Simulation summary

CaGeO3 perovskite [Pnma], +0.5% uniaxial strain along [001] by r2SCAN → static dielectric constant 18; vs lab value: CaGeO3 (perovskite, Pnma): static permittivity 25 (approximate, decompressed high-pressure phase, infrared reflectivity)
LaSeF [P-6m2] by PBEsol (remark: doubtful) → static dielectric constant 18
MgHgS2 [I-42d] by r2SCAN → static dielectric constant 12
YAlO3 [Imma] by r²SCAN+D3(BJ) → static dielectric constant 21; vs lab value: YAlO3 (orthorhombic, Pnma): static permittivity 16 (at 1 MHz)
NaMgTeI [P3m1] by PBEsol → static dielectric constant 8
RbKCaSnO4 [P2/m] by r²SCAN+D3(BJ) → static dielectric constant 10
Zn2TiSnO6 [R3] by r2SCAN → static dielectric constant 19
LaTaO4 [Cmc21], -3.6% biaxial strain in the (010) plane by r2SCAN → static dielectric constant 53; vs lab value: unstrained LaTaO4 (monoclinic P21/c): static permittivity 21.2 (ceramic, 300 K, infrared reflectivity fit)
Ba2CdWO6 [I4/m] by PBEsol → static dielectric constant 28
ordered Cs2Se0.5Te0.5 [P4/mmm] by PBEsol → static dielectric constant 7
ZrTi2Pt3Si3 [P3m1], biaxially strained by +1% in the (0001) plane by PBEsol → static dielectric constant 23
Cs3Au2Br [Immm] by PBEsol → static dielectric constant 6
Cs2AgRhF6 [Fm-3m], on the lattice of Cs2KRhF6 by PBEsol (remark: doubtful) → static dielectric constant 11
Na6OTe2 [P-3m1] by PBEsol+D4 → static dielectric constant 12
Ca4AsTe2Cl [I4/mmm] by PBEsol → static dielectric constant 19
MgZnSSe [R3m], under an applied pressure of 1 GPa by r2SCAN → static dielectric constant 8
CaTeO4 [P2/c] by r²SCAN+D3(BJ)-ATM → static dielectric constant 10
LiNbOsPb [F-43m] by PBEsol → static dielectric constant 50
ordered Ba0.2Sr0.8O [C2/m] by r2SCAN → static dielectric constant 21
Rb2InLaS4 [P2/m] by r2SCAN → static dielectric constant 15
CaTl2I4 [C2/m], under an applied pressure of 3 GPa by PBEsol → static dielectric constant 16
BeZn3Te4 [P-43m], biaxially strained by +3% in the (001) plane by BLYP+D3(BJ)-ATM → static dielectric constant 11
MgCd5S4Se2 [Cm] by r2SCAN → static dielectric constant 9
RbNaZnS2 [C2/c], [010], [100] shear strain component = +1.8% by r2SCAN → static dielectric constant 9
CsLaO2 [P63/mmc] by r²SCAN+D4 → static dielectric constant 20
Mg6SO3Se2 [P1] by r2SCAN → static dielectric constant 8
Ba2CaO3 [C2/c] by r2SCAN → static dielectric constant 22
LaVO4 [I41/a], at 1.5 GPa by r2SCAN → static dielectric constant 17
Al2AsPSe6Te2 [P1] by PBEsol (remark: doubtful) → static dielectric constant 24
Rb2Be2BrCl5 [Cm] by PBEsol → static dielectric constant 6
B4 MgSe by PBEsol+D4 → static dielectric constant 7
Rb2PdHg2Cl8 [C2/m] by r2SCAN → static dielectric constant 8